First-principles data

[DFT (r2SCAN)] orthorhombic CoPtAl₂ (Pmc2₁, No. 26): computed band gap = 0.00 eV
[DFT-PBE] K₂Au₂GeSe₄, (010) thin film, approximately 10 Å thick, indexed in the unit cell of the ordered structure: computed band gap = 1.45 eV
[HSEsol] Sb2SeTe2 (R-3m), sheet, 3 layers: computed band gap = 0.58 eV [measured: bulk Sb2SeTe2 (alloy, R-3m): band gap = 0.42 eV (98 K, FTIR)]
[DFT-PBE] rhombohedral Bi₂Te₃ (R3̄m, No. 166), isolated sheet, thickness 1 layer: computed band gap = 1.07 eV [measured: Bi2Te3 (rhombohedral tetradymite, R-3m): band gap = 0.14 eV (film, 10 layers, 300 K, ARPES)]
[hybrid DFT (HSE06)] orthorhombic Rb₂PtS₂ (Immm, No. 71), (100) facet, thickness t = 3.7 Å: computed band gap = 0.00 eV
[DFT-PBE] TaAl₃, (100) thin film, ~8 Å thick: computed band gap = 0.00 eV
[DFT (r2SCAN)] rhombohedral Cs₂SBr₃I₃ (R3m, No. 160): computed band gap = 1.08 eV
[DFT-PBE] TiVC2 (R-3m), (11-20) surface, 9.0 Å film: computed band gap = 0.00 eV
[DFT (LDA)] rhombohedral graphite (C) (R3̄m, No. 166) (remark: doubtful: so small a gap may close between the k-points): computed band gap = 0.03 eV [measured: C (diamond, Fd-3m): band gap = 5.5 eV (298 K)]
[DFT-PBE] tetragonal TaRuCoAl (P4mm, No. 99), (110) facet, thickness t = 6.6 Å: computed band gap = 0.00 eV
[DFT (LDA)] trigonal GaAl₂As₃ (P3m1, No. 156), (112̄0) facet, thickness t = 8.0 Å: computed band gap = 1.07 eV
[HSE06@PBE] In6TeSSe4 (Cm), sheet, 1 layer: computed band gap = 1.78 eV
[DFT-PBE] cubic CsRbPtI₆ (F4̄3m, No. 216): computed band gap = 0.36 eV
[DFT-PBE] monoclinic Sn₂BiSb₃Te₈ (Pm, No. 6): computed band gap = 0.00 eV
[PBE+D3(BJ)] triclinic As₂Sb₂Se₃Te₃ (P1̄, No. 2) (remark: doubtful: the gap is so narrow that the bands may be crossed or inverted): computed band gap = 0.06 eV
[PBE+D3(BJ)] Ga2SeS (P63mc), sheet, 2 layers: computed band gap = 1.74 eV
[DFT (LDA)] orthorhombic NiGe (Pnma, No. 62), (100) facet, thickness t = 13.5 Å: computed band gap = 0.00 eV
[DFT-PBEsol] rhombohedral InAuSb₂ (R3m, No. 160), (112̄0) facet, thickness t = 6.8 Å: computed band gap = 0.18 eV
[DFT-PBE] Ga2PAs (P3m1): computed band gap = 0.86 eV [measured: GaP0.5As0.5 (alloy, F-43m): band gap = 2.05 eV]
[HSE06@PBE] Sn2SSe (Pmc21), sheet, 1 layer: computed band gap = 1.73 eV
[DFT (LDA)] monoclinic WMoO₄ (Cm, No. 8): computed band gap = 0.77 eV
[DFT-PBE] rhombohedral InGaZnO₄ (R3m, No. 160), (112̄0) facet, thickness t = 5.0 Å: computed band gap = 1.08 eV [measured: bulk InGaZnO4 (phase not stated): band gap = 3.4 eV]
[HSE06@PBE] anti-CdCl2-type Cs2O (R-3m): computed band gap = 2.27 eV [measured: band gap = 2.0 eV]
[DFT (r2SCAN)] PbSiGe2 (Pmn21): computed band gap = 0.00 eV